Computed values

[HSE06] C2N3Zr5 in P-6m2, hexagonal, fixed Nb5C2N3 cell: density of electronic states g(E) within roughly 0.2 eV on either side of the Fermi level = 0.294 states/eV per atom
[HISS] La2Ag2ZnHgGa4 in C222: calculated band gap = 0.0 eV
[r2SCAN] cesium rubidium osmium oxide CsRbOsO4 in I-4, tetragonal: a-axis length = 6.706 angstrom, lattice parameter c = 8.366 angstrom, density ρ = 4.171 g/cm³, average nearest-neighbor distance = 2.101 angstrom
[PBEsol] magnesium nickel thorium nitride MgNiTh2N4 in Pmm2, orthorhombic, under +3% shear between [001] and [100]: density of electronic states g(E) within roughly 0.2 eV on either side of the Fermi level = 0.248 states/eV per atom, strain energy Es = 1.477 meV atom⁻¹, shear stress τ = 1.082 GPa
[PBEsol] intermetallic NbFePtPd in I-4m2, tetragonal, fixed VFePtPd cell: net magnetization = 0.4 μB per atom
[PBEsol] silver zinc lead sulfide Ag2ZnPbS4 in I-4, tetragonal, -1% isotropic strain within the (001) plane: mean atomic volume = 23 Å³/atom
[HSE06] In3P2 in R-3m: mean atomic volume = 22 Å³/atom
[r2SCAN] Al2Ga3N4P in Cm, monoclinic: a-axis length = 10.86 angstrom, b = 3.286 angstrom, lattice parameter c = 8.046 angstrom, density ρ = 4.691 g/cm³, average nearest-neighbor distance = 1.967 angstrom, conventional-cell β = 120.3 degrees
[PBEsol+DMFT] C3Si2Ti in Pmm2, orthorhombic: maximum PM-phase persistent d-shell moment = 0.006 μ_B, maximum equal-time d-shell moment = 1.436 μ_B
[PBEsol] Hg3Mg2Se3Te2 in R3m, rhombohedral, -1.5% isotropic strain within the (0001) plane: mean atomic volume = 30 Å³/atom
[vdW-DF2] ReRuRhGe in F-43m: formation energy = 0.4 eV/atom
[PBEsol] As2Ga4SeSn in I-42m, tetragonal: formation energy = -0.2 eV/atom
[PBEsol] intermetallic ScAlSn in Cmcm, orthorhombic: K0 = 76 GPa
[HSE06] intermetallic Zr2NbIr in Ama2, orthorhombic, fixed Ta2NbIr cell: density of electronic states g(E) within roughly 0.2 eV on either side of the Fermi level = 0.722 states/eV per atom
[EAM (force field)] intermetallic Al2Co in P4/mmm, tetragonal: mean atomic volume = 17 Å³/atom
[r2SCAN] Nb5Ni in Cmmm, +2% biaxial strain in the (001) plane: mean atomic volume = 17 Å³/atom; vs experiment: unstrained Nb5Ni (Fd-3m): volume = 16.44 Å³/atom (diffraction)
[optPBE-vdW] intermetallic FeSn4 in I4/mmm, tetragonal: mean atomic volume = 24 Å³/atom
[HSE06] indium gallium arsenide In2GaAs3 in Imm2, orthorhombic: calculated band gap = 0.6 eV
[r2SCAN] intermetallic Fe3Zn in P4/mmm, tetragonal: mean atomic volume = 12 Å³/atom
[r2SCAN] AlB2N3 in P3m1: mean atomic volume = 7 Å³/atom
[r2SCAN] intermetallic VRuPt2 in P4/mmm, tetragonal (remark: doubtful): lowest zone-center optical phonon frequency (negative if imaginary) = 103.1 cm-1
[PBEsol] intermetallic La7Zn in Fm-3m, cubic (remark: doubtful): density of electronic states g(E) within roughly 0.2 eV on either side of the Fermi level = 0.992 states/eV per atom
[HSE06] calcium lithium phosphide CaLiP in P6_3/mmc, hexagonal: formation energy = -1.1 eV/atom
[HSE06] intermetallic W2Nb in Cmmm, orthorhombic: formation energy = -0.1 eV/atom